DFT results

We ran HSE06@PBE on an ultrathin sheet of GaSe (gallium selenide) (uniaxial strain of +1% parallel to the shortest primitive vector, no Poisson relaxation) and found that its EA is 3.79 eV. We ran PBEsol on zinc blende ZnTe (under biaxial strain of +1% in the (110) plane) (remark: doubtful) and found that its ε_s is 11.7. Measurements on unstrained ZnTe (zincblende, F-43m) find a static permittivity of 10.4. When Cd6S3Se2Te (Cm) is calculated with PBE+D4, the reciprocal of the direction-averaged inverse hole effective mass is 0.253 m₀. We ran MACE-MPA-0 (machine-learned potential) on Ba2Mn2Sb2O (P63/mmc) (+2% biaxial strain parallel to (0001), zero out-of-plane strain) and found that its strain energy is 7.631 meV atom⁻¹ and its avg. in-plane stress (+ = tension) is 2.061 GPa. We ran SevenNet-0 (machine-learned potential) on AgCrSeTe (R3m) (+3% biaxial strain in the (0001) plane) and found that its V/N is 24.4 Å3/atom. We ran PBE on NdNi2Sb2 (neodymium nickel antimonide) (P4/nmm) and found that its V/N is 20.0 Å3/atom. We ran revPBE on Al2O3 (R-3) and found that its calculated minimum direct energy gap is 5.777 eV. When Al2O3 (α (sapphire), R-3c) is measured, the band gap is 8.8 eV. We ran r2SCAN on Hf3Si3N8 (Imm2) (under an applied pressure of 8 GPa) (remark: doubtful) and found that its reciprocal of the direction-averaged inverse hole effective mass is 2.185 m₀. When 2H-CuGaO2 (under biaxial strain of -0.5% in the (0001) plane) is calculated with WC, the lowest optical phonon frequency at Γ (imaginary shown as negative) is 45.14 cm^-1. We ran SevenNet-0+D3(BJ) (machine-learned potential) on ordered Cs1.5K1.5OBr (Fmmm) and found that its G_Hill is 11.94 GPa and its Young's modulus E in the Hill approximation is 29.76 GPa. We ran PET-MAD-S 1.6 (machine-learned potential) on TaSnSi8C10 (R3m) and found that its B_0 is 200 GPa. We ran SevenNet-l3i5 (machine-learned potential) on AuAg2Sn intermetallic (P-6m2) (remark: without LO-TO splitting) and found that its highest-frequency Γ mode without LO–TO splitting is 175 cm^-1. When V6Pt7Ga16 intermetallic (Fm-3m) is calculated with PBE, the ΔH_f is -0.31 eV atom⁻¹. When Cu3Au3Sn2 intermetallic (P-6m2) (under biaxial strain of +1.6% in the (10-10) plane) is calculated with PBEsol, the length of lattice vector c is 4.310 Å, the crystallographic density D_x is 12.71 g/cc, the mean nearest-neighbour distance is 2.736 Å, the minimum first-shell distance around Au is 2.727 Å, the distance from gold to the furthest atom in its first coordination sphere is 3.281 Å and the strain perpendicular to the (10-10) plane is -3.107 %. We ran LDA on WTaSe4 (tungsten tantalum selenide) (P-6m2) and found that its average DOS within approximately ±0.2 eV of the Fermi level is 0.448 states/eV per atom. When α-Co (P63/mmc) is calculated with PBE, the net magnetic moment μ is 1.59 Bohr magnetons per atom. In experiments on it, the saturation moment per atom is 1.71 μB.